At the r²SCAN level, FeKO<sub>5</sub>S (No. 9) shows a total magnetic moment per atom of 0.00 μ_B/atom.
At the HSE level, Cd<sub>3</sub>Se<sub>4</sub>Tl<sub>2</sub> (No. 134) shows a calculated E<sub>g</sub> (direct) of 2.06 eV.
At the r²SCAN+U+rVV10 level, Mn<sub>2</sub>O<sub>13</sub>V<sub>4</sub> (No. 12) shows a site magnetic moment (max.) of 3.19 μB, a net magnetization of 0.00 T and an energy by which FM order is favored over the best competing order of -2 meV per magnetic atom.
According to an independent-particle absorption spectrum (r²SCAN+rVV10, shifted to HSE06's gap), RhTe6Cl3 (R-3c) (gap: HSE06, wavelength: 589, thickness: 500) has a calculated optical absorption edge minus bandgap of 0.15 eV, a difference in optical absorption threshold between polarizations of 0.00 eV, an absorption coefficient at 589 nm of 5.62 per μm, a theoretical maximum solar cell efficiency for a film 500 nm thick of 23.4 %, an index of refraction at 589 nm of 4.19 and an optical birefringence at 589 nm of 0.368.
According to r²SCAN+U, Ni5TiO2F10 (P-421m) has a ΔE<sub>f</sub> of -2.41 eV atom⁻¹.
According to r²SCAN+rVV10, NaTiF5 (P-1) has a volume of 13.8 Å^3/atom.
According to r²SCAN, VNiPt (Cmcm) has a density of 13.11 g/cm^3, a signed distance to the hull of all other phases (positive above) of 70 meV/atom, a cohesive energy per atom of 5.41 eV atom⁻¹ and an electronic DOS g(E<sub>F</sub>) of 0.71 per eV per atom.
According to GGA-PBE, Li<sub>2</sub>SiZn (No. 216) has a ΔE<sub>f</sub> of -0.27 eV atom⁻¹.
At the r²SCAN level, Cu<sub>2</sub>GeKTe<sub>4</sub> (No. 121) shows a total magnetic moment per atom of 0.00 μ_B/atom.
At the r²SCAN+U level, LiO<sub>2</sub>Ti (No. 70) shows a volume of 9.1 Å^3/atom.
At the r²SCAN level, InTi<sub>7</sub> (No. 187) shows a volume of 17.7 Å^3/atom.
According to r²SCAN+rVV10 fit to orders, mean field, CrFeO<sub>3</sub> (No. 148) (transition: Curie) has a T<sub>C</sub>^MFA (total-energy mapping) of 807 K.
According to GGA-PBE, AgCuS4 (P21/c) has a ΔE<sub>f</sub> of -0.04 eV atom⁻¹.
According to r²SCAN, K2LiCoH6 (Fm-3m) has a volume of 11.1 Å^3/atom.
According to r²SCAN+U, F<sub>5</sub>V<sub>2</sub> (No. 15) (remark: the magnetic order is undecided) has a site magnetic moment (max.) of 1.90 μB, a net magnetization of 0.69 T, an absolute DOS spin polarization at E<sub>F</sub> of 100 % and an energy by which FM order is favored over the best competing order of 1 meV per magnetic atom.
According to r²SCAN, T′-Pr2CuO4 (I4/mmm) (remark: 4f moments left out) has a site magnetic moment (max.) of 0.48 μB, a net magnetization of 0.00 T and an energy by which FM order is favored over the best competing order of -44 meV per magnetic atom. Measurements on it find an ordered moment of 0.4 μB (for Cu, neutron diffraction).
At the GGA-PBEsol level, Cu<sub>2</sub>O<sub>4</sub>TlV (No. 114) shows a volume of 15.9 Å^3/atom.
According to r²SCAN+U, Cr<sub>2</sub>CuO<sub>7</sub> (No. 5) has a density of 3.49 g/cm^3 and a signed distance to the hull of all other phases (positive above) of 26 meV/atom.
According to r²SCAN, Ag<sub>2</sub>Ni<sub>5</sub>O<sub>12</sub> (No. 2) has a density of 5.61 g/cm^3, a signed distance to the hull of all other phases (positive above) of 61 meV/atom, a cohesive energy per atom of 4.03 eV atom⁻¹ and an electronic DOS g(E<sub>F</sub>) of 0.19 per eV per atom.
According to r²SCAN, SiVZr (No. 139) has a volume of 16.3 Å^3/atom. Experimentally, SiVZr (P4/nmm) has a volume of 16.41 Å³/atom (diffraction).
At the HSE level, As<sub>6</sub>Re<sub>4</sub>S<sub>3</sub> (No. 160) shows a calculated E<sub>g</sub> (direct) of 0.47 eV.
According to r²SCAN, ordered KLi<sub>2</sub>Sb<sub>0.5</sub>As<sub>0.5</sub> (No. 25) has a volume of 25.4 Å^3/atom.
According to r²SCAN, AsCo<sub>2</sub> (No. 189) has a volume of 12.1 Å^3/atom.
At the r²SCAN level, O<sub>5</sub>PbSiTi (No. 15) shows a total magnetic moment per atom of 0.00 μ_B/atom.
According to r²SCAN, Ca<sub>2</sub>CdO<sub>6</sub>Te (No. 14) has a density of 5.40 g/cm^3, a signed distance to the hull of all other phases (positive above) of -2 meV/atom and a cohesive energy per atom of 4.64 eV atom⁻¹.
According to r²SCAN+rVV10, PbSe (No. 148) has a ΔE<sub>f</sub> of -0.55 eV atom⁻¹. Experimentally, PbSe (clausthalite, Fm-3m) has a formation enthalpy of -24.6 kcal/mol.
According to rev-vdW-DF2, ordered TaTe<sub>0.5</sub>Se<sub>1.5</sub> (No. 160) (remark: the magnetic order is undecided) has a total magnetic moment per atom of 0.04 μ_B/atom.
At the r²SCAN level, CoDy₂O₆Ru (P2₁/c) shows a maximum altermagnetic spin splitting of 0.29 eV, an average altermagnetic (AM) splitting of opposite-spin bands of 0.041 eV and an energy by which the lowest altermagnetic ordering is favored over its best non-AM competitor of 0.0 meV per magnetic atom.
According to HSE, K2NiF4-type F<sub>4</sub>K<sub>2</sub>Zn has a calculated bandgap of 6.79 eV.
At the r²SCAN+rVV10 level, Ca<sub>3</sub>LiMg (No. 166) shows a total magnetic moment per atom of 0.00 μ_B/atom.
At the HSE level, AlB<sub>2</sub>LaO<sub>6</sub> (No. 148) shows a calculated E<sub>g</sub> (direct) of 7.19 eV, a density of 4.47 g/cm^3 and a signed distance to the hull of all other phases (positive above) of 18 meV/atom.
At the r²SCAN+U level, CrCsF<sub>6</sub>Mn (No. 74) shows a maximum altermagnetic spin splitting of 0.11 eV, an average altermagnetic (AM) splitting of opposite-spin bands of 0.027 eV and an energy by which the lowest altermagnetic ordering is favored over its best non-AM competitor of 0.0 meV per magnetic atom.